Computed values

When Ag12Bi3Sn (P4/mmm) is calculated with r2SCAN meta-GGA (remark: doubtful: the k-mesh, or the interpolation on it, may be too coarse), the unit-cell edge length a is 4.355 Å and the lattice parameter c is 16.90 Å.

When Sr2CdSb2 (Cmc21, No. 36) is calculated with DFT (PBEsol), the calculated density is 5.399 g/cc, the ⟨dNN⟩ is 3.037 Å, the unit-cell edge length a is 4.740 Å, the length of lattice vector b is 17.72 Å, the lattice parameter c is 7.779 Å and the average Cd-site bond length (4 nearest neighbors) is 2.919 Å.

We ran PET-OMat-S (machine-learned potential) on In2AlSbAs2 (Imm2) (remark: without LO-TO splitting) and found that its ω_max(Γ) is 316 cm⁻¹.

When CrRh2Te4 (C2/m, No. 12) (-3% biaxial strain in the (100) plane) is calculated with vdW-DF2, the N(E) within ~0.2 eV of EF is 0.601 states/eV per atom, the spin polarization P close to the Fermi level is -11.39 % and the largest local magnetic moment (spin contribution) is 2.774 μB.

When WCu3Al2 (P63/mmc, No. 194) is calculated with HSE12+SOC, the N(E) within ~0.4 eV of EF is 0.243 states/eV per atom.

When Cd2Mg4Se3Te3 (P3m1) is calculated with DFT (PBEsol), the calculated density is 4.327 g/cc, the ⟨dNN⟩ is 2.663 Å, the unit-cell edge length a is 4.402 Å, the lattice parameter c is 21.54 Å and the average Mg-site bond length (4 nearest neighbors) is 2.687 Å.

We ran r2SCAN meta-GGA on Y4SeO2 (R-3m, No. 166) and found that its calculated density is 5.646 g/cc, its ⟨dNN⟩ is 2.496 Å, its unit-cell edge length a is 3.640 Å, its lattice parameter c is 35.88 Å and its average O-site bond length (6 nearest neighbors) is 2.464 Å.

We ran DFT-LDA on CClN (Pmmn, No. 59) (at 3 GPa) and found that its calculated minimum direct band gap is 5.474 eV.

We ran SOGGA on 9R-ZnS and found that its atomic volume is 19.0 Å^3/atom. As measured, ZnS (P63mc) has a volume of 19.81 Å³/atom (diffraction).

We ran r2SCAN meta-GGA on YScN2 (C2/m) (-4.5% uniaxial strain along [010]) and found that its maximum distance from Y to its first-shell neighbors is 2.440 Å and its mean ε_trans is 0.910 %.

When TiPt4Al3 (P4/mmm, No. 123) is calculated with PET-OMat-S (machine-learned potential), the formation energy is -0.94 eV atom⁻¹.

We ran r2SCAN-L on ScPd6Si2 (P-62m, No. 189) and found that its formation energy is -0.54 eV atom⁻¹.